DFT results

| crystal | space group | case | functional | remark | result | experiment |
|---|---|---|---|---|---|---|
| tetragonal SiGe5N8 | No. 82 | neutral silicon-on-germanium antisite defect (site 1 of 2), 28-atom cell | HSE | - | calculated widest band gap in the vicinity of the Fermi level 3.672 eV; calculated energy separation between the highest filled and lowest empty states 3.672 eV | - |
| monoclinic RuRh(100) slab | No. 5 | 5.7 Å film | r²SCAN | - | D(E) averaged from about 0.2 eV below to about 0.2 eV above EF 1.239 states/eV per atom | - |
| WZ indium phosphide(10-10) slab | - | 3.6 Å film | HSE | - | calculated bandgap 2.52 eV | InP (P63mc): band gap 1.42 eV (nanostructure, 300 K, photoluminescence) |
| monoclinic HfZr2TiO8 | No. 6 | neutral zirconium vacancy (site 1 of 2), 24-atom cell, from the pure elements | GGA-PBE | doubtful | defect formation energy 16.24 eV | - |